Simulation summary

Compound & Symmetry & Case & Method & Computed energy gap [eV] & experiment \\
\hline
fcc calcium & - & ε$_{biax}$ = +2% in the (111) plane & PBE+D4 & 0.00 & unstrained Ca (fcc, Fm-3m): band gap 0 eV (a metal, no gap) \\
3C-silicon carbide & - & +2.4% strain applied along the [110] axis & GW (G0W0 from PBE) & 1.98 & unstrained SiC (β (cubic, diamond-type), F-43m): band gap 2.2 eV \\
Li3As & P63/mmc & - & PBEsol & 0.55 & - \\
hexagonal Cu1 Nb1 & P6$_{3}$/mmc, no. 194 & - & PBEsol & 0.00 & - \\
cristobalite-like germanium diselenide & I$\bar{4}$2d, no. 122 & - & HSE06@PBE & 2.21 & GeSe2 (amorphous): optical gap 2.2 eV (optical absorption) \\
rock salt calcium sulfide & Fm$\bar{3}$m, no. 225 & +2.4% strain applied along the [001] axis & PBE+D3(BJ) & 2.31 & unstrained CaS (Fm-3m): band gap 4.4 eV (indirect) \\
rhombohedral Ba2 F1 N1 & R$\bar{3}$m, no. 166 & - & HSE06@PBE & 2.00 & - \\
trigonal magnesium antimonide & P$\bar{3}$m1, no. 164 & at p = 2 GPa & GW (G0W0 from PBE) & 0.49 & Mg3Sb2 (hexagonal, P-3m1) at ambient pressure: band gap 0.82 eV \\
rock salt yttrium monosulfide & - & - & PBEsol & 0.00 & band gap 0 eV (a metal, no gap) \\
B1 lanthanum phosphide & - & at p = 2 GPa & PBE+rVV10L & 0.00 & - \\
tetragonal bismuth oxyselenide & I4/mmm, no. 139 & ε$_{biax}$ = +0.75% in the (001) plane & PBE & 0.42 & - \\
wurtzite aluminum nitride & - & ε$_{biax}$ = -2% in the (0001) plane & LAK & 5.74 & unstrained AlN (hexagonal, P63mc): band gap 6.28 eV (0 K) \\
cubic ordered Ga$_{0.75}$Al$_{0.25}$Sb & P$\bar{4}$3m, no. 215 & - & GW (G0W0 from PBEsol) & 0.89 & - \\
NaCl-type barium sulfide & - & ε$_{biax}$ = -0.5% in the (001) plane & PBEsol & 2.00 & unstrained BaS (rock salt, Fm-3m): band gap 3.8 eV (indirect) \\
Ti$_{2}$InC MAX phase & - & at p = 2.5 GPa & PBE & 0.00 & Ti2InC (P63/mmc) at ambient pressure: band gap 0 eV (a metal, no gap) \\
cubic BAs & F-43m & - & HSE06@PBE & 1.83 & band gap 1.82 eV (cubic (zinc blende), single crystal, 300 K, UV-visible absorption) \\
tetragonal As2 Ca1 Pd2 & I4/mmm, no. 139 & using the CaFe$_{2}$As$_{2}$ cell parameters & LDA & 0.00 & unstrained As2 Ca1 Pd2 (ThCr2Si2 type, collapsed tetragonal, I4/mmm): band gap 0 eV (a metal, no gap) \\
rorisite (CaFCl) & - & at p = 6 GPa & r2SCAN0 & 8.19 & - \\
TiF2 & Fm-3m & - & PBE & 0.42 & - \\
hexagonal Cd1 Ge1 Sr1 & P$\bar{6}$m2, no. 187 & - & PBEsol & 0.00 & - \\
cubic antiperovskite Ca$_{3}$NSb & - & ε$_{biax}$ = -3% in the (111) plane, all other strains zero & PBEsol & 0.16 & - \\
cubic calcium fluoride & Fm$\bar{3}$m, no. 225 & - & GW (G0W0 from PBE) & 10.62 & band gap 12.1 eV \\
TiZrN2 & P-6m2 & - & PBE & 0.00 & - \\
hexagonal zinc telluride & P6$_{3}$mc, no. 186 & +2.4% strain applied along the [0001] axis & WC & 1.11 & ZnTe (P63mc): band gap 2.3 eV (nanostructure, micro-photoluminescence of single nanowires at room temperature) \\
Si2N2O & Cmc21 & at 12 GPa & GW (G0W0 from PBE) & 7.72 & - \\
rhombohedral Br1 K1 O3 & R3m, no. 160 & - & HSE06@PBE & 5.03 & - \\
tetragonal Al2 Ga1 N4 Sc1 & P$\bar{4}$2m, no. 111 & - & HSE06 & 4.35 & - \\
tetragonal ordered ZnTe$_{0.5}$Se$_{0.5}$ & P$\bar{4}$m2, no. 115 & - & PBE0@PBE & 2.57 & ZnTe0.5Se0.5 (alloy, F-43m): band gap 2.3 eV \\
tetragonal Mg1 O3 Zn2 & I$\bar{4}$m2, no. 119 & ε$_{biax}$ = +2% in the (100) plane, all other strains zero & HSE06@PBE & 3.08 & Mg1 O3 Zn2 (alloy, P63mc): band gap 3.99 eV (film, optical transmission) \\
zinc-blende AlP & F-43m & at 2 GPa & PBEsol & 1.41 & AlP (F-43m) at ambient pressure: band gap 2.45 eV (300 K, indirect) \\
ZnO & F-43m & - & GLLB-SC & 2.17 & band gap 3.27 eV (zinc blende) \\
ZB gallium arsenide & - & at p = 3 GPa & GW (G0W0 from PBE) & 1.56 & GaAs (zincblende, F-43m) at ambient pressure: band gap 1.43 eV \\